With LDA, we obtain for Al2Ga2P3As [Pm] (+1.6% uniaxial strain along [100]) a volume of 20.8 Å³ per atom.
With optB88-vdW, we obtain for WReS2Se2 [P-6m2] (at 4 GPa) a volume of 18.6 Å³ per atom.
In experiments on PrB6 (Pm-3m), the volume is 10.00 Å³/atom (diffraction). Calculations on PrB6 [Pm-3m] with PBEsol (remark: not the ground state) yield a volume of 9.8 Å³ per atom.
With PBE, we obtain for K6ZnSe4 [P63mc] (+1.5% biaxial strain in the (0001) plane) a volume of 33.9 Å³ per atom.